First-principles data

CsBe4Sb3 (space group P4/mmm, No. 123)
functional: PBEsol
mean atomic volume: 22.7 Å3/atom

Hf2AlO (space group P63/mmc, No. 194)
functional: PBEsol
mean atomic volume: 15.2 Å3/atom

murchisite (Cr5S6)
functional: PBEsol
remark: not the ground state
mean atomic volume: 14.6 Å3/atom
experiment: volume 16.21 Å³/atom (diffraction)

CaScS2 (space group R-3m, No. 166)
functional: PET-OMAD-S (machine-learned potential)
mean atomic volume: 19.2 Å3/atom

Cu2TiSeTe2 (space group Cmc21, No. 36), -1% uniaxial strain along [010]
functional: PBEsol
mean atomic volume: 20.3 Å3/atom

CsKMoOF5 (space group Imm2, No. 44), -1% biaxial strain in the (010) plane
functional: PBEsol
mean atomic volume: 19.1 Å3/atom

chalcopyrite CdGeAs2, -0.75% biaxial strain in the (110) plane
functional: PBEsol
mean atomic volume: 24.8 Å3/atom

Co2Sn (space group P63/mmc, No. 194)
functional: r2SCAN
mean atomic volume: 13.8 Å3/atom
experiment: volume 12.62 Å³/atom (diffraction)

Zr5Te4 (space group I4/m), +1% uniaxial strain along [100]
functional: PBEsol
mean atomic volume: 24.4 Å3/atom
experiment: unstrained Zr5Te4 (I4/m): volume 24.74 Å³/atom (293 K, diffraction)

Fe3Pd8 (space group C2/m, No. 12)
functional: EAM (force field)
mean atomic volume: 13.9 Å3/atom

ZnVO3 (space group C2/c, No. 15), spins alternating (001) planes
functional: PBEsol
mean atomic volume: 10.6 Å3/atom

NiIn5 (space group I4/mcm, No. 140)
functional: WC
mean atomic volume: 22.0 Å3/atom